First-principles data

Crystal, Symmetry, Case, Theory, Remark, Result, experimental value
Fe₂MoO₆, No. 8, -, r2SCAN+U, -, formation energy -1.7 eV per atom, -
PrPtPb, No. 216, -, r2SCAN, 4f moments left out; the magnetic order is undecided, largest atomic moment 0.09 μB; magnetisation 0.08 T; size of the spin polarisation at Fermi level 58 %; lead of parallel spins over the best other order 4 meV per magnetic atom, -
Ti₃MnZn₂C, No. 227, -, r2SCAN, -, largest atomic moment 3.59 μB; magnetisation 0.26 T; size of the spin polarisation at Fermi level 10 %; lead of parallel spins over the best other order 68 meV per magnetic atom, -
Co3Pd3GeSi2, P-62m, -, r2SCAN, -, magnetic moment 0.0 μB per atom, -
Cu₃GaO₆, No. 62, -, r2SCAN, -, magnetic moment 0.0 μB per atom, -
cubic BAs(311) slab, No. 216, -, r2SCAN, may be polar, surface energy 1.9 J/m², -
Ta₃Si₂, No. 127, -, r2SCAN, -, formation energy -0.6 eV per atom, -
Cs₃MgInSn₃, No. 62, -, HSE06, -, theoretical band gap 0.9 eV, -
CoSc₂ZrO₆, No. 33, -, r2SCAN+U, -, density 4.57 g/cm³; energy above competing phases 49 meV/atom, -
Ga₈Si, No. 13, -, r2SCAN, -, magnetic moment 0.0 μB per atom, -
In8P6S3, Imm2, -, r2SCAN+rVV10, -, magnetic moment 0.0 μB per atom, -
Co₉Ge₄B₂, No. 121, -, r2SCAN, -, largest atomic moment 0.94 μB; magnetisation 0.50 T; size of the spin polarisation at Fermi level 14 %; lead of parallel spins over the best other order 20 meV per magnetic atom, -
FePt, No. 74, -, r2SCAN, -, shear modulus 84 GPa; Young's modulus 223 GPa, "FePt (P4/mmm): shear modulus = 90.5 GPa (293 K, electromagnetic acoustic resonance), Young's modulus = 237.2 GPa (293 K, electromagnetic acoustic resonance)"
Fe5B12N12S5, C2/m, "double counting: fixed, bands: r2scan, kelvin: 600", "r2SCAN+DMFT at 600 K with a fixed double counting, paramagnetic", -, paramagnet's gap by DMFT 0.0 eV; paramagnet's largest lasting local moment along one axis by DMFT 0.55 μB; largest instantaneous local moment along one axis by DMFT 1.95 μB, -
ZrTaN₃, No. 161, -, r2SCAN, -, density 8.61 g/cm³; energy above competing phases 62 meV/atom; cohesive energy 7.08 eV/atom, -
Sc₃AsSe₆, No. 15, -, r2SCAN+rVV10, -, theoretical band gap 1.2 eV, -
ScTaO3S, P-1, -, r2SCAN+rVV10, -, formation energy -3.0 eV per atom, -
ZrTcO4, I41md, -, r2SCAN, -, "gain of a non-collinear order over the lowest collinear one 0.0 meV per magnetic atom; gain of a non-collinear order with the crystal held 0.0 meV per magnetic atom; gain of a non-coplanar order over the lowest flat or collinear one 0.0 meV per magnetic atom; gain of the lowest order found, collinear or not, over the try's own 0.0 meV per magnetic atom; net moment per magnetic atom with spins free to turn 0.00 μB; magnetisation with spins free to turn 0.00 T", -
perovskite KNiF₃, No. 221, -, HSE06, -, theoretical band gap 6.2 eV, "band gap = 6.2 eV (cubic perovskite, approximate value)"
CaSiO₃(031) slab, No. 74, -, r2SCAN, -, surface energy 1.1 J/m², -
ScRe₂C₂(011̄1) slab, No. 164, -, r2SCAN, -, surface energy 2.3 J/m², -
LuFe₂CrO₆, No. 146, -, r2SCAN+U, -, largest atomic moment 3.92 μB; magnetisation 0.32 T; lead of parallel spins over the best other order -158 meV per magnetic atom, -
NiTi₂NbN₅, No. 2, -, r2SCAN, -, largest atomic moment 1.42 μB; magnetisation 0.00 T; lead of parallel spins over the best other order -15 meV per magnetic atom, -
Zn₁₁Sn₃Ge₄Sb₂Te₁₀, No. 156, -, r2SCAN+rVV10, -, density 5.65 g/cm³; energy above competing phases 27 meV/atom; cohesive energy 2.85 eV/atom; states at Fermi level 0.08 per eV per atom, -